DFT results

formula & space group & case & lab value & theory & remark & result \\
\hline
BaCuBi & I4₁md & (1 1 0) face, 10.0 Å thick & - & HISS & - & calculated lowest direct bandgap 0.933 eV \\
Li2O & P42/mnm & (001) surface, 13.8 Å film & - & DFT-HSE06 & - & calculated lowest direct bandgap 4.484 eV \\
fluorite-type barium fluoride & - & (1 1 0) face, 8.7 Å thick & bulk BaF2 (fluorite, Fm-3m): smallest direct gap = 11.0 eV (single crystal, Γ15-Γ1 interband transition, above exciton peak, reflection spectra) & DFT-HSE06 & - & calculated lowest direct bandgap 7.319 eV \\
ordered In₀.₄Ga₀.₆P₀.₂As₀.₈ & Imm2 & - & - & HSEsol & - & calculated lowest direct bandgap 0.850 eV; direction-averaged hole mass mh (harmonic mean) 0.118 m₀ \\
Mg2CdZnSe4 & I-42m & - & - & DFT-HSE06 & - & calculated lowest direct bandgap 2.643 eV; direction-averaged hole mass mh (harmonic mean) 0.399 m₀ \\
NaLaTiO4 & P4/nmm & - & - & HSE12s & - & calculated lowest direct bandgap 4.774 eV \\
Cs₃K₂AuAs₂ & - & (11-20)-oriented film, roughly 9 angstroms thick, using the ordered phase's crystallographic axes, outermost gold atoms replaced by silver & - & DFT-HSE06 & - & calculated lowest direct bandgap 0.677 eV \\
ordered CdSe₀.₅Te₀.₅ & Pmn2₁ & (0 1 0) face, 8.9 Å thick & - & HSE06@PBE & - & calculated lowest direct bandgap 2.001 eV \\
SbSeCl & P2₁/m & 2D form, 2-layer slab & - & PBEsol+D3(BJ) & - & calculated lowest direct bandgap 1.227 eV \\
Pb2SSe & I41/amd & (101) surface, 10.7 Å film & bulk PbS0.5Se0.5 (alloy, Fm-3m): band gap = 0.33 eV (300 K) & DFT-HSE06 & - & calculated lowest direct bandgap 1.629 eV \\
AgF₂H & R-3m & (11-20) face, 3.7 Å thick & - & HSE06@PBE & - & calculated lowest direct bandgap 4.542 eV \\
Na₄SnSe₄ & P-42₁c & - & - & HSEsol & - & calculated lowest direct bandgap 2.372 eV \\
MgCdSSe & Pmn21 & (100) surface, 8.3 Å film & - & HSEsol & - & calculated lowest direct bandgap 3.193 eV \\
zirconium(IV) sulfide & R-3m & 2D form, layer count 1 & - & DFT (LDA) & - & calculated lowest direct bandgap 1.552 eV \\
ordered Ga₀.₂₅Al₀.₇₅P₀.₂₅Sb₀.₇₅ & R3m & - & - & DFT-HSE06 & doubtful & calculated lowest direct bandgap 0.203 eV \\
CsRbPdSe₂ & Imm2 & (1 0 0) face, 15.3 Å thick & - & DFT-HSE06 & - & calculated lowest direct bandgap 0.803 eV \\